Calculated properties

crystal  symmetry  system  functional  remark  calculated band gap [eV]  expt.
Hf<sub>2</sub>VPt  P4/mmm  (110) slab, 9.2 Å film  r²SCAN  -  0.00  -
Bi<sub>2</sub>Te<sub>3</sub>SeCl<sub>8</sub>  P1  -  GW (G0W0 from r2SCAN)  -  2.57  -
Rb<sub>2</sub>ZrCl<sub>4</sub>Br<sub>2</sub>  C2/m  (010) slab, 3.6 Å film  HSEsol  -  4.58  bulk Rb2ZrCl4Br2 (alloy, Fm-3m): optical gap = 3.78 eV (optical band gap)
CoCu<sub>2</sub>Al<sub>2</sub>  I4mm  (110) slab, 8.4 Å film  r²SCAN  -  0.00  -
Zn<sub>7</sub>Al  I4/mmm  (100) slab, 7.7 Å film  HISS  -  0.00  -
Sc<sub>3</sub>AgIn<sub>2</sub>  P-3m1  (10-10) slab, 8.5 Å film  HSEsol  -  0.00  -
KHSe<sub>3</sub>  P-1  (100) slab, 12.6 Å film  PBEsol+D3(BJ)  -  0.87  -
Ti<sub>2</sub>Al  P-62m  -  r2SCAN+D3(BJ)-ATM  -  0.00  -
Sc<sub>2</sub>Mn<sub>2</sub>CSi<sub>2</sub>  I4/mmm  (100) slab, 9.4 Å film  HSE06  -  0.00  -
Sr<sub>4</sub>CaCdN<sub>2</sub>Bi<sub>2</sub>  P4/mmm  -  HSE06  -  0.15  -
Ni<sub>5</sub>GeAs<sub>2</sub>  -  slab model of the (001) surface, about 11 Å thick (on the ordered crystal's own axes), with P for the outermost As  HSE12s+SOC  -  0.00  -
digallium pentatelluride  Cmc2<sub>1</sub>  -  HSE12s  -  1.25  Ga2Te5 (I4/m): smallest direct gap = 1.36 eV (film, optical absorption corrected for scattering)
Sc<sub>4</sub>AsTeSe<sub>3</sub>  Cm  -  WC  -  0.00  -
Sb<sub>4</sub>AsPTeS<sub>3</sub>  Cm  -  HSE06+D3  -  0.59  -
Au<sub>4</sub>InGa<sub>2</sub>  -  slab model of the (10-11) surface, about 11 Å thick (on the ordered crystal's own axes), with Sn for the outermost Ga  N12  -  0.00  -
irarsite (IrAsS)  P2<sub>1</sub>3  -  HSE06  -  2.50  -
silver indium selenide  P2<sub>1</sub>  -  r²SCAN  doubtful: the gap is so narrow that the bands may be crossed or inverted  0.10  AgInSe2 (I-42d): band gap = 1.18 eV
Eu2O2S  P-3m1  -  HISS  doubtful  3.01  -
ordered AlSb<sub>0.75</sub>P<sub>0.25</sub>  Imma  -  HSE12s  -  1.24  -
ordered Cd<sub>0.6</sub>Zn<sub>0.4</sub>Se<sub>0.2</sub>Te<sub>0.4</sub>S<sub>0.4</sub>  Pm  -  LDA  -  0.47  -
CaZnGa<sub>3</sub>  I4mm  -  HSEsol  -  0.00  -
Mg<sub>4</sub>La<sub>4</sub>N<sub>4</sub>SO<sub>3</sub>  Cm  -  r²SCAN  -  1.23  -
CuClI  C2/m  nanosheet, 1 layer  r2SCAN+D3(BJ)  -  0.00  -
USeO<sub>5</sub>  P2<sub>1</sub>/m  nanosheet, 2 layers  r2SCAN+D3(BJ)-ATM  -  2.41  -
ordered Cd<sub>0.6</sub>Zn<sub>0.4</sub>S<sub>0.6</sub>Te<sub>0.4</sub>  Cm  (010) slab, 4.2 Å film  HISS  -  3.52  -
Au<sub>3</sub>InSbBi  P2<sub>1</sub>/m  -  HSE06  -  0.00  -
Ti<sub>2</sub>TaSn  P4/mmm  -  HSE06  -  0.00  -
Mo4Se7S  R3m  -  HSEsol  -  1.43  -
TaAl<sub>6</sub>  I4/mmm  (101) slab, 8.4 Å film  r²SCAN  -  0.00  -
CoPdSb<sub>2</sub>  P-3m1  (10-10) slab, 6.8 Å film  HISS  -  0.00  -
β-lead dioxide  P4<sub>2</sub>/mnm  (100) slab, 12.5 Å film  LDA (VWN)  -  0.20  bulk PbO2 (β, P42/mnm): optical gap = 1.7 eV
FeRh4  I4/mmm  (101) surface, 7.9 Å film  PBEsol  not the ground state  0.00  -